First-principles data

Ni2GaAs (nickel gallium arsenide) (Pmc2_1), +4.5% shear strain between [010] and [001] | DFT (PBEsol) | computed band gap 0.0 eV
Pb6OTe5 (C2/m), +2.4% biaxial strain in the (001) plane | GFN1-xTB (tight binding) (remark: doubtful: it relaxed to a cell whose proportions differ from the given one's by over 8%) | energy relative to the unstrained cell 16.70 meV/atom | mean in-plane stress, positive in tension 4.055 GPa
MgCd5Se3Te3 (P3m1), +0.5% uniaxial strain along [0001] | DFT (PBEsol) | lattice constant a 4.435 Å | lattice constant c 21.86 Å | density 5.377 g/cm³ | mean distance to the nearest neighbour 2.698 Å | shortest distance from Se to its first shell of neighbours 2.634 Å | longest distance from Se to its first shell of neighbours 2.682 Å
RuO2 (P42/mnm) | DFT (r2SCAN) | lowest optical phonon at the zone centre (negative if imaginary) 182.6 cm⁻¹
ordered Ga0.5Al1.5O3 (R3), +2% uniaxial strain along [0001] | DFT (PBEsol) | energy relative to the unstrained cell 3.970 meV/atom | uniaxial stress, positive in tension 7.465 GPa
titanium(IV) oxide (Fd-3m) | SevenNet-l3i5 (machine-learned potential) | volume 25 Å³ per atom [measured: TiO2 (P42/mnm): volume 10.41 Å³/atom (diffraction)]
Ti5Al2C3 MAX phase, -3% biaxial strain in the (0001) plane | DFT-LDA | computed band gap 0.0 eV
GaB5N4As2 (P3m1), at 2 GPa | DFT-LDA (remark: doubtful) | density of states within about 0.4 eV of the Fermi level 0.106 states/eV per atom
Al3Se2S (Cm) | PET-OMat-S+D3(BJ) (machine-learned potential) | shear modulus (Hill average) 17.47 GPa | Young's modulus (Hill average) 43.77 GPa | Poisson's ratio (Hill average) 0.253
IrPtSi2 (Pmn21), +0.5% uniaxial strain along [100] | PET-OMAD-S (machine-learned potential) | energy relative to the unstrained cell 0.145 meV/atom | uniaxial stress, positive in tension 0.651 GPa
1T-platinum(IV) selenide (P-3m1) | vdW-DF-C09 | elastic constant C13 47.10 GPa | elastic constant C33 48.16 GPa | elastic constant C44 36.12 GPa | Poisson's ratio (Hill average) 0.278 [measured: PtSe2 (layered, P-3m1): C33 31.8 GPa (film, low-frequency Raman and coherent phonon spectroscopy)]
cubic Ag2O (Pn-3m) | HSE06+D3(BJ) | computed band gap 1.2 eV [measured: band gap 1.2 eV (approximate value)]
Ni2In5 intermetallic (I4/mmm), at 8 GPa | MACE-MPA-0 (machine-learned potential) | volume 18 Å³ per atom
PbCuO2 (lead copper oxide) (P4/nmm), +1.6% biaxial strain in the (001) plane, other dimensions held | rev-vdW-DF2 | computed band gap 0.0 eV
Sr2RuSnO6 (I4/m) | optB88-vdW | density of states within about 0.2 eV of the Fermi level 0.502 states/eV per atom | spin polarisation near the Fermi level -99.78 % | largest spin moment on one atom 1.379 μB
LaTe2I2, 2D slab | DFT (r2SCAN) | mean distance to the nearest neighbour 2.970 Å | height between the outermost atoms 4.276 Å | lattice constant a 8.330 Å | lattice constant b 15.47 Å | mean distance from the La site to its 8 nearest neighbours 3.297 Å
CuAl5Se8 (copper aluminum selenide) (F-43m) | TPSS (remark: doubtful: it includes the strain energy of another functional's geometry) | formation energy -0.8 eV per atom
wurtzite magnesium monoxide, +2.25% biaxial strain in the (0001) plane | DFT (PBE) | lowest optical phonon at the zone centre (negative if imaginary) 216.4 cm⁻¹ | mean electronic relative permittivity 3.002 | long-wavelength refractive index (mean over directions) 1.732 | birefringence (extraordinary less ordinary index) 0.043 [measured: unstrained MgO (periclase, Fm-3m): refractive index 1.74 (visible light); unstrained MgO (phase not stated): electronic permittivity 2.95 (optical frequencies)]
Ag2CoVO4 (silver cobalt vanadium oxide) (P2/c) | PBE+U | largest spin moment on one atom 2.690 μB
CsRbSbTlCl6 (F-43m) | rev-vdW-DF2 | lowest optical phonon at the zone centre (negative if imaginary) -52.17 cm⁻¹
ordered HfS0.5Se1.5 (P3m1), -1% biaxial strain in the (0001) plane | PBE+D3(BJ) | volume 23 Å³ per atom
InAlAsSb (R3m), on the lattice of InGaAsSb | DFT (PBE) | mean distance to the nearest neighbour 2.586 Å | mean distance from the Al site to its 4 nearest neighbours 2.638 Å
Hf2TiS6 (hafnium titanium sulfide) (P-3m1), +0.8% biaxial strain in the (0001) plane | PBE+D3(BJ) | strain normal to the (0001) plane -0.305 %
PdPtSn8 intermetallic (C222), +3% uniaxial strain along [100], other dimensions held | DFT (r2SCAN) | mean distance to the nearest neighbour 2.826 Å | shortest distance from Pd to its first shell of neighbours 2.828 Å | longest distance from Pd to its first shell of neighbours 2.842 Å
RuNiGeSi (P4mm) | DFT (PBEsol) | density 8.740 g/cm³ | mean distance to the nearest neighbour 2.478 Å | lattice constant a 2.933 Å | lattice constant c 5.754 Å | mean distance from the Ni site to its 13 nearest neighbours 2.640 Å
In2TeS (R-3m) | SevenNet-0 (machine-learned potential) | lowest optical phonon at the zone centre (negative if imaginary) -109.6 cm⁻¹
WMoS4 (P-6m2), +3% biaxial strain in the (0001) plane | PBE+D3(BJ) | volume 18 Å³ per atom
GeSi2O6 (C2), +1.2% uniaxial strain along [001] | rigid-ion Morse (force field) | volume 14 Å³ per atom
Rb2N2O3Se2S (Pm), -0.8% biaxial strain in the (001) plane | DFT (PBEsol) | lattice constant a 5.619 Å | lattice constant b 6.210 Å | lattice constant c 6.764 Å | density 3.090 g/cm³ | mean distance to the nearest neighbour 1.772 Å | shortest distance from N to its first shell of neighbours 1.242 Å
AgHV2O6 (R3) | PET-MAD-S 1.6 (machine-learned potential) | volume 11 Å³ per atom
MgZn6O7 (magnesium zinc oxide) (C2/m) | DFT (r2SCAN) | computed band gap 1.9 eV
HfWS2Se2 (P3m1) | optB88-vdW | computed band gap 0.0 eV